crystal & space group & case & theory & remark & result & experiment \\
\hline
ordered K0.5Na0.5AgC2N2 & P2/m, monoclinic & at 4 GPa & PBE0 & - & calculated smallest direct gap 4.774 eV & - \\
KB3S5 & P1, triclinic & +2.4% uniaxial strain along [010], other dimensions held & DD-PBE0 & - & calculated band gap 4.46 eV & - \\
Bi2Te2O7 & C2/m, monoclinic & - & DFT-r2SCAN & - & volume 16.8 Å³/atom & - \\
BaCuSn3 & I4mm & +0.5% biaxial strain in the (100) plane & BEEF-vdW & - & volume 28.4 Å³/atom & - \\
GdCuOSe & P4/nmm, tetragonal & +1.5% uniaxial strain along [100] & DFT-r2SCAN & - & calculated band gap 1.58 eV & - \\
Cu2HgSiSeS2Te & Cm, monoclinic & -1.5% uniaxial strain along [100] & DFT-HSE06 & without LO-TO splitting & top optical phonon 477 cm-1 & - \\
Sc2InN3 & Pmmm & - & PET-OMAD-S (machine-learned potential) & - & volume 11.6 Å³/atom & - \\
ordered Cd0.5Hg0.5S0.5Te0.5 & Pmm2, orthorhombic & -0.8% biaxial strain in the (001) plane & DFT-HSE06 & - & calculated smallest direct gap 0.281 eV & - \\
Sr2CdO3 & I4/mmm, tetragonal & - & r²SCANh & - & calculated smallest direct gap 3.042 eV & - \\
Cd2HgSe3 & Cc & - & DFT-HSE06 & - & mean distance from Hg to its 4 nearest neighbours 2.675 Å & - \\
magnesium indium selenide (MgIn2Se4) & I-42m, tetragonal & - & DD-r²SCANH & - & calculated smallest direct gap 2.436 eV & - \\
ordered Ti0.5Zr0.5SnP & P4mm, tetragonal & - & r²SCAN+D3(BJ)-ATM & - & volume 19.7 Å³/atom & - \\
wolframite-type indium vanadate & - & - & DFT-PBEsol & without LO-TO splitting & top optical phonon 805 cm-1 & InVO4 (Cmcm): highest zone-centre phonon 918 cm⁻¹ (Raman) \\
BaLa3Pd & Pm-3m, cubic & - & PET-OMat-S (machine-learned potential) & without LO-TO splitting & top optical phonon 130 cm-1 & - \\
Rb2HfBr6 & Fm-3m, cubic & - & DFT-r2SCAN & doubtful & hole mass (harmonic mean over directions) 1.234 m_e & - \\
CaAl2S4 & Cccm & - & DFT-r2SCAN & without LO-TO splitting & top optical phonon 525 cm-1 & - \\